Computed values

Q: What does DFT (PBEsol) give for AlGaLa2O6 (space group I4/m)?
A: The m_e* is 0.61 mₑ.

Task: estimate the DFT (PBEsol) result for the (110) surface of TiCo (space group Pm-3m) (6.2 Å film) (remark: doubtful).
Answer: density of states within about 0.2 eV of the Fermi energy 0.741 states/eV per atom and maximum spin magnetic moment on a single atom 0.144 μ_B

Task: estimate the DFT (PBE) result for the point defect Ta_W (site 1 of 2) in MoW3O12 (space group Pmm2) (substituted fraction x = 1/6).
Answer: cell parameter a 5.376 Å, unit-cell edge length b 10.74 Å, lattice parameter c 4.020 Å, average bond length at the dopant site (5 nearest neighbors) 1.946 Å and atomic volume change ΔΩ/Ω_0 0.858 %

Task: estimate the DFT (PBEsol) result for the point defect Sb_Si in CrB-type calcium monosilicide (space group Cmcm) (12.5% Sb substitution).
Answer: cell parameter a 4.517 Å, unit-cell edge length b 10.79 Å, lattice parameter c 3.897 Å, average bond length at the dopant site (2 nearest neighbors) 2.717 Å and atomic volume change ΔΩ/Ω_0 2.861 %

Q: What does SevenNet-l3i5 (machine-learned potential) give for Ti2ZrHfPb4O12 (space group I4mm)?
A: The v_t (polycrystal) is 2.103 km/s and the elastic Debye temperature θ_D is 290.1 K.

Q: What does DFT (PBEsol) give for ZnMgS2 (space group R3m)?
A: The hole effective mass (harmonic mean over directions) is 0.455 mₑ.

Q: What does PBE+D3(BJ) give for a two-dimensional structure of ZrSSe (space group P3m1) (layer count 3)?
A: The hole effective mass (harmonic mean over directions) is 0.214 mₑ.

Q: What does DFT (PBEsol) give for the (010) surface of KCNS (space group Pbcm) (6.6 Å film)?
A: The electron affinity χ is 1.83 eV.

Q: What does DFT (PBEsol) give for Ag substituting for Cu (site 1 of 3) in AlCu (space group P-1) (20% Ag)?
A: The cell parameter a is 4.064 Å, the unit-cell edge length b is 6.483 Å, the lattice parameter c is 6.455 Å, the average bond length at the dopant site (10 nearest neighbors) is 2.656 Å and the atomic volume change ΔΩ/Ω_0 is 5.355 %.

Task: estimate the SevenNet-l3i5 (machine-learned potential) result for spinel zinc aluminum selenide.
Answer: ΔE_f -0.81 eV per atom

Task: estimate the PET-OMat-S (machine-learned potential) result for Ca3SSe2 (space group P-6m2).
Answer: bulk elastic modulus 49 GPa

Q: What does HSE06@PBE give for a sheet of BeCl2 (space group P-3m1) (3 layers)?
A: The valence band maximum below the vacuum level is 8.48 eV.

Q: What does SevenNet-0 (machine-learned potential) give for L10 FePt (space group P4/mmm)?
A: The volume per atom is 14.1 Å^3/atom.
Experimentally, it has a volume of 13.80 Å³/atom (diffraction).

Q: What does HSE06 hybrid DFT give for the (11-20) face of Pb2SeTe (space group R-3m) (8.9 Å slab)?
A: The calculated minimum direct energy gap is 1.460 eV.
Measurements on bulk PbSe0.5Te0.5 (alloy, Fm-3m) find a band gap of 0.3 eV (300 K, optical gap).

Q: What does DFT (PBE) give for the (11-20) surface of InScZnO4 (space group R3m) (5.1 Å film)?
A: The electron affinity χ is 3.43 eV.

Q: What does rev-vdW-DF2 give for a two-dimensional structure of SnO (tin monoxide) (space group Pmn2_1) (layer count 3)?
A: The average nearest-neighbour interatomic distance is 2.148 Å, the z_max − z_min of the atomic positions is 14.49 Å and the average layer-to-layer distance is 5.903 Å.

Task: estimate the HSE06@PBE result for fergusonite yttrium niobate (space group C2/c).
Answer: calculated bandgap energy 5.64 eV
In experiments on it, the optical gap is 4.4 eV (luminescence excitation spectrum).

Task: estimate the MACE-MPA-0 (machine-learned potential) result for InCuAgCo (space group P3m1).
Answer: ΔE_f 0.19 eV per atom

Task: estimate the r2SCAN meta-GGA result for ZrS2 (zirconium disulfide) (space group Pnma).
Answer: m_e* 0.81 mₑ

Q: What does DFT (PBEsol) give for the point defect V_Na^{0} (site 1 of 2) in Cd3Na2S4 (space group P-43m) (36-atom supercell, referenced to the pure elements)?
A: The E_form is 2.21 eV.

Task: estimate the PBEsol+D3(BJ) result for the point defect V_Sb^{0} (site 3 of 4) in Bi2Sb4Se2Te7 (space group P1) (supercell size: 30 atoms).
Answer: calculated occupied-unoccupied gap 0.000 eV

Task: estimate the DFT (PBEsol) result for the (110) face of anatase-type iridium oxide (6.8 Å slab).
Answer: work function φ 5.81 eV

Task: estimate the PBE+U result for LiCrTiO4 (space group Imma).
Answer: maximum spin magnetic moment on a single atom 2.931 μ_B

Q: What does DFT (PBEsol) give for the (110) surface of TiCrN2 (space group P4/mmm) (8.3 Å film)?
A: The density of states within about 0.2 eV of the Fermi energy is 0.501 states/eV per atom, the spin polarization near E_F is 37.50 % and the maximum spin magnetic moment on a single atom is 2.152 μ_B.